Crystal; Symmetry; System; Theory; Remark; Result; expt.
trifluorophosphine sulfide (PSF3); Pmn21; at p = 1 GPa; DD-PBE0; -; computed bandgap energy 8.59 eV; -
InAl2NP2; P3m1; at p = 16 GPa; r²SCAN; without LO-TO splitting; maximum zone-center phonon frequency (no LO-TO splitting) 783 1/cm; -
BeAg2SiS4; I-4; -; WC; doubtful: it includes the strain energy of another functional's geometry; formation energy per atom -0.57 eV atom⁻¹; -
FeAuF6; R-3; +0.8% biaxial strain in the (10-10) plane; HSE; -; mean atomic volume 14.8 Å3/atom; -
Ag2CdSiSe4; Pmn21; -; PET-OMat-S (machine-learned potential); -; "Hill shear modulus 14.28 GPa; VRH-averaged elastic modulus E 38.74 GPa; ω_max(Γ) of the simulation cell 398.7 1/cm; Hill-averaged Poisson ratio 0.356; polycrystalline longitudinal elastic wave velocity v_l 3.483 km s⁻¹; shear sound speed (polycrystalline) 1.647 km s⁻¹"; -
TaAuPtNi; I-4m2; -; r²SCAN; -; "ρ_calc 17.57 g/cm3; nearest-neighbor distance averaged over all atoms 2.718 Å; a-axis length 3.844 Å; c lattice constant 8.080 Å; ⟨d_NN⟩ (Au site, 12-fold coordination) 2.765 Å"; -
Li4Ge4AsP3; R3m; -; GGA-PBEsol; -; "C33 35.60 GPa; C44 18.47 GPa; ω_max(Γ) of the simulation cell 365.7 1/cm; Hill-averaged Poisson ratio 0.219; polycrystalline longitudinal elastic wave velocity v_l 4.489 km s⁻¹; shear sound speed (polycrystalline) 2.692 km s⁻¹"; -
TiSiC2; P-4m2; -0.5% uniaxial strain along [110]; HSEsol; -; computed minimum direct band gap 1.537 eV; -
TaNbSi3As; Cm; -; r²SCAN; -; DOS near E_F (about ±0.2 eV) 0.524 states/eV per atom; -
CaMgCd2O4; Cmmm; -; DD-r²SCANH; -; computed bandgap energy 2.84 eV; -
GaAlN2; R3m; -; GGA-PBEsol; -; bulk modulus B_0 195 GPa; -
TiAs; P-6m2; -; TPSS; -; mean atomic volume 17.5 Å3/atom; -
BaTaNbO6; Cm; -; r²SCAN; -; "ρ_calc 5.968 g/cm3; nearest-neighbor distance averaged over all atoms 1.961 Å; a-axis length 9.924 Å; lattice parameter b 3.905 Å; c lattice constant 7.861 Å; β (conventional cell) 112.1 °"; -
ZrZnSn2; P4/mmm; at p = 1.5 GPa; GGA-PBEsol; -; mean atomic volume 20.2 Å3/atom; -
β-cristobalite silicon(IV) oxide; I-42d; biaxial ε_∥ = +0.8%, (001) plane; HSE; -; mean atomic volume 15.7 Å3/atom; unstrained SiO2 (P3221): volume 12.55 Å³/atom (diffraction)
AgCNS; Pnnm; biaxial ε_∥ = -0.75%, (001) plane; r²SCAN+D3(BJ)+SOC; -; computed minimum direct band gap 2.777 eV; -
Cu2Al2SeS3; C2; -1% uniaxial strain along [010]; r²SCAN; -; mean atomic volume 19.1 Å3/atom; -
HfZrMoPd; P4mm; -; GGA-PBEsol; -; elastic-constant Debye temperature T_D 292.0 K; -
NaAlPo2; I4/mcm; -; LDA; -; average electron effective mass 0.08 mₑ; -
MgLiAgTiSe4; I-4; -; vdW-DF; -; "hole effective mass m_h* harmonically averaged over directions 1.317 mₑ; Hill shear modulus 10.36 GPa; VRH-averaged elastic modulus E 28.18 GPa; C11 45.50 GPa; C12 27.59 GPa; C13 29.10 GPa"; -
HgGaAlTe2Se2; C2; -; GGA-PBEsol; -; "hole effective mass m_h* harmonically averaged over directions 0.219 mₑ; Hill shear modulus 18.52 GPa; VRH-averaged elastic modulus E 46.94 GPa; ω_max(Γ) of the simulation cell 341.5 1/cm; alloy formation enthalpy from the I-4 parent compounds HgGaAlTe4 and HgGaAlSe4 7.953 meV/atom; Hill-averaged Poisson ratio 0.267"; -
Cd3Sb2; P-3m1; -; GGA-PBEsol; -; bulk modulus B_0 50 GPa; -
InAl3P2As2; R3m; at p = 2 GPa; GGA-PBEsol; -; total (electronic + ionic) dielectric constant 11.6; -
Pt3Au2; P-3m1; biaxial ε_∥ = +1%, (11-20) plane; HSE; -; computed bandgap energy 0.00 eV; -